{"compound": "orthorhombic Cs3TaO2S2", "space_group": "Imm2, #44", "method": "DSH", "calculated energy gap [eV]": 5.6}
{"compound": "tetragonal GaAl2N3", "space_group": "I4/mmm, #139", "system": "+1.6% biaxial (001) strain at constant perpendicular cell length", "method": "mTASK", "calculated energy gap [eV]": 4.0, "measured": "GaAl2N3 (alloy, P63mc): band gap 4.87 eV (film, optical transmittance and reflectance)"}
{"compound": "hexagonal lithium antimonide", "space_group": "P63/mmc, #194", "method": "LDA", "calculated energy gap [eV]": 0.3, "measured": "band gap 1.0 eV (hexagonal, n-type photocathode)"}
{"compound": "MnAl2Te4", "space_group": "I-42m", "system": "+3.38% shear strain between [001] and [110]", "method": "HISS", "calculated energy gap [eV]": 2.4}
{"compound": "BaSrCrTaO6", "space_group": "F-43m", "system": "at 2 GPa", "method": "HSE", "remark": "not the ground state", "calculated energy gap [eV]": 3.7}
{"compound": "cubic ZnPd2Cu", "space_group": "Fm-3m, #225", "system": "constrained to the MgPd2Cu lattice", "method": "HISS+SOC", "calculated energy gap [eV]": 0.0}
{"compound": "trigonal Y2Zn6In", "space_group": "P-3m1, #164", "method": "HSE", "calculated energy gap [eV]": 0.0}
{"compound": "trigonal SrRuTeO6", "space_group": "P312, #149", "method": "HSE", "calculated energy gap [eV]": 1.9}